Computed values

When rhombohedral InAu<sub>2</sub>BiSb<sub>2</sub> (No. 160) is calculated with PET-OMat-S (machine-learned potential), the isotropic shear modulus μ (Hill approximation) is 4.32 GPa, the Young's modulus E in the Hill approximation is 12.65 GPa, the C11 is 77.35 GPa, the C12 is 59.11 GPa, the C13 is 58.60 GPa and the C33 is 57.74 GPa. When h-ZrRuP (No. 189) is calculated with PBE, the density of states N(E) averaged over approximately E<sub>F</sub> ± 0.4 eV is 0.534 states/eV per atom. When an isolated sheet of monoclinic HfPtSSe<sub>3</sub> (No. 8) (thickness of 2 layers) is calculated with PBE+D3(BJ), the cleavage energy is 0.51 J/m^2. When the (11-20) surface of SnSi5 (P3m1) (6.0 Å film, hydrogen-capped) is calculated with PBE, the distance between the slab's top and bottom atomic planes, not counting H is 4.302 Å and the d<sub>min</sub> (non-H atoms only) is 2.355 Å. We ran SevenNet-l3i5 (machine-learned potential) on a (11-20)-oriented rhombohedral CdMnTe<sub>2</sub> surface (No. 160) (4.6 Å thick) (remark: not the ground state) and found that its surface formation energy is 0.20 J/m^2. We ran PBE on the (010) surface of TaWO4 (Cmmm) (3.6 Å film) and found that its average nearest-neighbor distance ⟨d<sub>NN</sub>⟩ is 1.979 Å, its vertical distance between the film's topmost and bottommost nuclei is 2.645 Å and its shortest nearest-neighbor distance is 1.922 Å. When a neutral missing Ge atom (v<sub>Ge</sub>) (next to 4 Pb) in trigonal SnPb<sub>2</sub>CGe<sub>2</sub> (No. 156) (24-site supercell) is calculated with PW91, the density of states N(E) averaged over approximately E<sub>F</sub> ± 0.4 eV is 0.387 states/eV per atom. We ran r²SCAN on orthorhombic TiNbN<sub>2</sub> (No. 25) and found that its enthalpy of formation is -1.47 eV atom⁻¹. Experimentally, WS2 (R3m) has a band gap of 2.38 eV (nanostructure, 1 layer, 295 K, scanning tunnelling spectroscopy). When an isolated sheet of 3R-WS<sub>2</sub> (thickness of 3 layers) is calculated with PBE+rVV10L, the computed band-gap energy is 1.24 eV. We ran rev-vdW-DF2 on alpha-PbO (No. 129) and found that its conduction-band effective mass is 0.32 m_e. We ran PBE on a (100)-oriented orthorhombic Cd<sub>3</sub>Se<sub>2</sub>S surface (No. 44) (8.6 Å thick) and found that its VBM depth below vacuum is 5.81 eV. We ran PBEsol on a (11-20)-oriented trigonal LiAlS<sub>2</sub> surface (No. 156) (9.4 Å thick) and found that its VBM depth below vacuum is 6.00 eV. We ran r²SCAN on a neutral Ge-on-Hf antisite in HfGeO4 (C2/c) (24-atom cell, from the pure elements) (remark: doubtful) and found that its E<sub>form</sub> is 8.81 eV. We ran PBEsol on a (001)-oriented monoclinic ordered CoGe<sub>0.5</sub>Si<sub>0.5</sub> surface (No. 4) (9.0 Å thick) and found that its average nearest-neighbor distance ⟨d<sub>NN</sub>⟩ is 2.279 Å, its vertical distance between the film's topmost and bottommost nuclei is 8.302 Å and its shortest nearest-neighbor distance is 2.206 Å. When an isolated sheet of rhombohedral BiSbSe<sub>2</sub>Te (No. 160) (thickness of 2 layers) is calculated with r²SCAN+D4 (remark: doubtful), the VBM depth below vacuum is 5.44 eV. When a (001) slab of SiO<sub>2</sub> (thickness: approx. 9 Å) is calculated with r²SCAN, the E<sub>vac</sub> − E<sub>CBM</sub> is 4.42 eV. When a Ge atom occupying a P lattice site (Ge<sub>P</sub>) (next to 3 Al and 1 In) in trigonal In<sub>2</sub>AlP<sub>2</sub>As (No. 156) (site fraction 1/8) is calculated with PBE+D3(BJ) (remark: doubtful: it includes the strain energy of another functional's geometry), the substitutional energy is 1.56 eV. When an alpha-CdSO₄(100) slab (9.9 Å film) is calculated with PBE, the computed minimum vertical band gap is 3.057 eV. When a (11-20)-oriented trigonal GaAlNAs surface (No. 156) (5.4 Å thick) is calculated with PBE, the surface formation energy is 0.36 J/m^2. We ran PBE on rhombohedral Cd<sub>2</sub>PI (No. 160) (remark: doubtful: it includes the strain energy of another functional's geometry) and found that its enthalpy of formation is -0.28 eV atom⁻¹. When a (001)-oriented rutile-type RuO<sub>2</sub> surface (4.7 Å thick) is calculated with PBEsol, the density of states N(E) averaged over approximately E<sub>F</sub> ± 0.2 eV is 0.746 states/eV per atom. We ran LDA on a neutral missing N atom (v<sub>N</sub>) (site 1 of 3) in rhombohedral Zr<sub>6</sub>CN<sub>3</sub> (No. 146) (pure-element reservoirs, 30-atom supercell) (remark: doubtful: it includes the strain energy of another functional's geometry) and found that its E<sub>form</sub> is 4.49 eV. We ran SevenNet-l3i5 (machine-learned potential) on orthorhombic LaLuZr<sub>2</sub>O<sub>7</sub> (No. 74) and found that its bulk elastic modulus is 160 GPa. We ran PBE on an Al atom occupying a Si lattice site (Al<sub>Si</sub>) in cubic Cr<sub>3</sub>Si (No. 223) (site fraction 1/8) (remark: doubtful: it includes the strain energy of another functional's geometry) and found that its substitutional energy is 1.02 eV. We ran SevenNet-0 (machine-learned potential) on trigonal PbSb<sub>2</sub>O<sub>6</sub> (No. 162) and found that its C44 is 34.08 GPa, its isotropic Poisson ratio (VRH) is 0.300, its longitudinal acoustic velocity (polycrystalline average) is 4.622 km s⁻¹, its aggregate shear-wave velocity V<sub>S</sub> is 2.472 km s⁻¹ and its Debye temperature from elastic constants is 331.4 K. We ran PBE+D3(BJ) on monoclinic ordered In<sub>0.25</sub>Ga<sub>0.75</sub>P<sub>0.25</sub>As<sub>0.75</sub> (No. 6) and found that its mean atomic volume is 23.7 Å3/atom. We ran PBEsol on a neutral missing Se atom (v<sub>Se</sub>) in trigonal MnSe (No. 164) (36-site supercell) and found that its mean outward displacement of first-shell atoms from the defect site is -0.362 Å and its largest atomic shift in the host crystal is 1.314 Å. We ran r²SCAN on tetragonal ordered AlP<sub>0.25</sub>Sb<sub>0.25</sub>As<sub>0.5</sub> (No. 82) (remark: doubtful: it includes the strain energy of another functional's geometry) and found that its energy relative to the composition-weighted average of Al<sub>4</sub>PAs<sub>3</sub> and Al<sub>4</sub>PSb<sub>3</sub> in their I-42m forms is 20.16 meV/atom. We ran HSE06@PBE on GaNO4 (I-4) and found that its computed minimum vertical band gap is 6.934 eV. When a (11-20)-oriented rhombohedral RhCo surface (No. 166) (5.2 Å thick) is calculated with PBEsol, the density of states N(E) averaged over approximately E<sub>F</sub> ± 0.2 eV is 1.438 states/eV per atom, the spin polarization P close to the Fermi level is -24.81 % and the maximum spin magnetic moment on a single atom is 1.981 μ_B. We ran PBEsol on orthorhombic TiNbSi<sub>4</sub> (No. 38) and found that its density of states N(E) averaged over approximately E<sub>F</sub> ± 0.4 eV is 0.399 states/eV per atom. When CuAu-I ordered In<sub>0.5</sub>Ga<sub>0.5</sub>As (No. 115) is calculated with SevenNet-0 (machine-learned potential), the mean atomic volume is 26.7 Å3/atom.